[DD-r2SCANH+SOC] orthorhombic Cd5Se3Te2 in Imm2: calculated Eg (direct) = 1.444 eV [experimental value: CdSe0.6Te0.4 (hexagonal, P63mc): band gap 1.55 eV (film, optical absorption)]
[AM05] Li2TaNbO6 in Amm2: calculated bandgap energy = 3.26 eV
[r2SCAN+D3(BJ)] monoclinic AlPSeS2 in C2/m (remark: doubtful): mh* (harmonic average over directions) = 0.540 m₀
[DFT (PBEsol)] monoclinic TaNbV3 in Cm: K0 = 192 GPa
[HSE06+BSE] zinc-blende MgSe in F-43m, biaxially strained by +1.2% in the (111) plane: refractive index at 589 nm including excitonic effects = 2.460 [experimental value: unstrained MgSe (phase not stated): refractive index 2.44 (at 589 nm)]
[MACE-MPA-0+D3(BJ) (machine-learned potential)] cubic SrCuP in F-43m (remark: without LO-TO splitting): highest optical phonon frequency at Γ = 268 1/cm
[DFT (PBEsol)] tetragonal La2LuSnN in P4/mmm: K0 = 81 GPa
[rev-vdW-DF2] tetragonal Ba2SrCa7Zn2 in I4mm (remark: doubtful: it includes the strain energy of another functional's geometry): formation energy from the elements = -0.05 eV per atom